Calculated properties

| compound | space group | measured | theory | result |
|---|---|---|---|---|
| TlH2SCl | Pmma | - | r2SCAN+rVV10 shifted to the HSE06 gap | refractive index at long wavelengths 1.92; electronic permittivity 3.70; refractive index at 589 nm 1.99; birefringence at long wavelengths 0.040; birefringence at 589 nm 0.055; Abbe number 18 |
| Ba3WO6 | P-1 | - | r2SCAN shifted to the HSE06 gap | refractive index at long wavelengths 2.01; electronic permittivity 4.05; refractive index at 589 nm 2.06; birefringence at long wavelengths 0.020; birefringence at 589 nm 0.021; Abbe number 27 |
| cesium protactinium neptunium oxide Cs2Pa3NpO12 | #166 | - | r2SCAN shifted to the HSE06 gap + SOC | refractive index at long wavelengths 1.93; electronic permittivity 3.73; refractive index at 589 nm 2.00; birefringence at long wavelengths 0.001; birefringence at 589 nm 0.018; onset of direct absorption at 1 per μm 2.56 eV |
| calcium copper vanadium oxide CaCu2V2O8 | #14 | - | r2SCAN shifted to the HSE06 gap | refractive index at long wavelengths 2.04; electronic permittivity 4.14; refractive index at 589 nm 2.11; birefringence at long wavelengths 0.132; birefringence at 589 nm 0.154; Abbe number 19 |
| VBO4 | #82 | - | r2SCAN shifted to the HSE06 gap | refractive index at long wavelengths 1.89; electronic permittivity 3.57; refractive index at 589 nm 1.95; birefringence at long wavelengths 0.008; birefringence at 589 nm 0.011; Abbe number 20 |
| Cs2Sn(NH2)6 | #147 | - | r2SCAN+rVV10 shifted to the HSE06 gap | refractive index at long wavelengths 1.74; electronic permittivity 3.04; refractive index at 589 nm 1.77; birefringence at long wavelengths 0.040; birefringence at 589 nm 0.049; Abbe number 37 |
| cesium thallium telluride CsTlTe2 | #140 | - | r2SCAN+rVV10 shifted to the HSE06 gap | refractive index at long wavelengths 2.83; electronic permittivity 7.99; refractive index at 589 nm 4.02; birefringence at long wavelengths 0.352; birefringence at 589 nm 0.288; onset of direct absorption at 1 per μm 1.87 eV |
| InAlTeO6 | #163 | - | r2SCAN shifted to the HSE06 gap | refractive index at long wavelengths 1.88; electronic permittivity 3.54; refractive index at 589 nm 1.91; birefringence at long wavelengths 0.051; birefringence at 589 nm 0.051; Abbe number 42 |
| K2MgPuSe4 | P2/m | - | r2SCAN+rVV10 shifted to the HSE06 gap | refractive index at long wavelengths 2.42; electronic permittivity 5.84; refractive index at 589 nm 2.67; birefringence at long wavelengths 0.339; birefringence at 589 nm 0.587; onset of direct absorption at 1 per μm 1.59 eV |
| cesium lithium molybdate (CsLiMoO4) | #216 | electronic permittivity = 2.47 (from refractive indices by prism coupling, on a single crystal) | r2SCAN shifted to the HSE06 gap | refractive index at long wavelengths 1.68; electronic permittivity 2.84; refractive index at 589 nm 1.71; Abbe number 35; onset of direct absorption at 1 per μm 6.12 eV; theoretical onset above band gap 0.14 eV |
| calcium actinium hydride CaAc2H8 | #71 | - | r2SCAN shifted to the HSE06 gap | refractive index at long wavelengths 2.23; electronic permittivity 4.98; refractive index at 589 nm 2.35; birefringence at long wavelengths 0.056; birefringence at 589 nm 0.079; onset of direct absorption at 1 per μm 3.47 eV |
| La3ReO8 | Cmcm | - | r2SCAN shifted to the HSE06 gap | refractive index at long wavelengths 2.29; electronic permittivity 5.25; refractive index at 589 nm 2.41; birefringence at long wavelengths 0.031; birefringence at 589 nm 0.047; Abbe number 13 |